First-principles data

With r2SCAN meta-GGA, we obtain for SrHgF4 (Cmcm) a volume of 18.3 Å³/atom.
With HSE06 hybrid DFT, we obtain for tetragonal Eu1 Ge1 Li2 S4 (I-42m, no. 121) ((100) biaxial strain, ε = +1.5%) a theoretical band gap of 1.71 eV. Experimentally, unstrained Eu1 Ge1 Li2 S4 (I-42m) has a band gap of 2.54 eV.